{"compound": "rhombohedral GeS4Sb2", "space_group": "R3m, No. 160", "system": "+0.5% uniaxial strain along [0001]", "method": "rVV10", "computed Eg [eV]": 0.21}
{"compound": "orthorhombic Al2As5B2Ga", "space_group": "Imm2, No. 44", "method": "PBEsol", "computed Eg [eV]": 0.26}
{"compound": "trigonal As2Ge2Te5", "space_group": "P-3m1, No. 164", "system": "at 2 GPa", "method": "PBE", "computed Eg [eV]": 0.17}
{"compound": "cubic tungsten oxide WO3", "space_group": "Pm-3m, No. 221", "system": "+2.4% biaxial strain in the (001) plane, other dimensions held", "observed": "unstrained WO3 (phase not stated): band gap 2.8 eV (orthorhombic)", "method": "TASK", "computed Eg [eV]": 1.10}
{"compound": "SnCdO2", "space_group": "P4mm", "method": "HSE06@PBE", "computed Eg [eV]": 1.12}
{"compound": "trigonal Cd6S2SeTe3", "space_group": "P31m, No. 157", "method": "r²SCAN", "computed Eg [eV]": 0.55}
{"compound": "monoclinic hafnium titanium oxide HfTi3O8", "space_group": "P2/c, No. 13", "system": "P2/c order with 50% unlike pairs", "method": "PBE", "computed Eg [eV]": 2.34}
{"compound": "K2NiF4-type O4Sr2Ti", "observed": "band gap 3.52 eV (powder, 295 K, diffuse reflectance)", "method": "GW (G₀W₀@PBEsol)", "computed Eg [eV]": 3.97}
{"compound": "trigonal MoS3SeTa", "space_group": "P3m1, No. 156", "method": "vdW-DF", "computed Eg [eV]": 0.00}
{"compound": "monoclinic AlGaInLuO6", "space_group": "Cm, No. 8", "system": "-1.2% uniaxial strain along [010]", "method": "PBEsol", "computed Eg [eV]": 1.93}
{"compound": "trigonal AsGa2P", "space_group": "P3m1, No. 156", "system": "+0.8% biaxial strain in the (0001) plane", "observed": "unstrained AsGa2P (alloy, F-43m): band gap 2.0 eV (300 K)", "method": "HSE06@PBE", "computed Eg [eV]": 1.48}
{"compound": "Li3PS2Se2", "space_group": "Fmm2", "system": "-3% uniaxial strain along [001]", "method": "HSE06@PBE", "computed Eg [eV]": 2.63}
{"compound": "monoclinic AlAs3B6N4", "space_group": "Cm, No. 8", "method": "PBEsol", "computed Eg [eV]": 0.00}
{"compound": "monoclinic magnesium cadmium zinc oxide Mg3CdZn2O6", "space_group": "Pm, No. 6", "method": "HSE06@PBE", "computed Eg [eV]": 2.91}
{"compound": "tetragonal lead zirconium tin oxide Pb2ZrSnO6", "space_group": "I4mm, No. 107", "system": "+0.5% biaxial strain in the (001) plane", "method": "PBE", "computed Eg [eV]": 2.37}
{"compound": "rhombohedral AlAs2Ga4P3", "space_group": "R3m, No. 160", "method": "r²SCAN", "computed Eg [eV]": 1.65}
{"compound": "hexagonal CaClF", "space_group": "P63/mmc, No. 194", "method": "HSE06@PBE", "computed Eg [eV]": 7.17}
{"compound": "trigonal GaInPSb", "space_group": "P3m1, No. 156", "system": "+3% shear strain between [1-100] and [11-20]", "method": "PBE+SOC", "computed Eg [eV]": 0.00}
{"compound": "monoclinic GeHfO4", "space_group": "P2/c, No. 13", "method": "LDA", "computed Eg [eV]": 3.49}
{"compound": "MgAg6Cl8", "space_group": "Fm-3m", "method": "HSE06@PBE", "computed Eg [eV]": 2.62}
{"compound": "rhombohedral Hg5S3Se2", "space_group": "R3m, No. 160", "system": "+2% biaxial strain in the (0001) plane, other dimensions held", "method": "LDA", "computed Eg [eV]": 0.00}
{"compound": "trigonal Ge2SiSn", "space_group": "P3m1, No. 156", "system": "P3m1 order with 17% unlike pairs", "method": "PBE", "computed Eg [eV]": 0.00}
{"compound": "tetragonal cesium titanium fluoride Cs3TiF7", "space_group": "P4/mbm, No. 127", "method": "PBE", "computed Eg [eV]": 3.14}
{"compound": "rhombohedral Ag3BrS", "space_group": "R3, No. 146", "system": "on the lattice of Ag3SI", "observed": "Ag3BrS (cubic anti-perovskite, Pm-3m): band gap 0.97 eV (film, photothermal deflection spectroscopy)", "method": "vdW-DF-cx", "computed Eg [eV]": 0.69}